Calculated properties

Compound, Symmetry, System, experiment, Functional, Remark, Calculated electronic band gap [eV]
Y3ZnIn2, P4/mmm, -, -, SG4, -, 0.00
CsAg₂RhF₆, "R3̄, No. 148", -0.8% uniaxial strain along [11-20], -, HSE12s+SOC, -, 4.49
LaHfAs, "P4/nmm, No. 129", -, -, HSEsol, -, 0.00
Rb₂ZnH₄, "I4/mmm, No. 139", -, -, HSE, -, 2.54
cubic SrF₂, -, +1.5% shear strain between [001] and [110], -, DD-RSH-CAM, -, 12.90
Hg₃CdS₂Se₂, "Cmm2, No. 35", -, -, HSE, -, 0.47
PbO, "I4/m, No. 87", -, "PbO (P4/nmm): band gap = 1.94 eV (300 K, optical absorption)", HISS, -, 2.61
CaZn₂PCl₃, "Pm, No. 6", on the lattice of CaZn2PBr3, -, DD-PBE0, -, 3.95
MnSn2, Pnnm, -, -, optB86b-vdW, not the ground state, 0.00
InSc2Al2N5, Imm2, -, -, HSE, -, 3.22
Hf2S3Se, Pm, -, -, OFR2, -, 0.97
Ta₃AlC₂ MAX phase, -, at 16 GPa, -, HSE, -, 0.00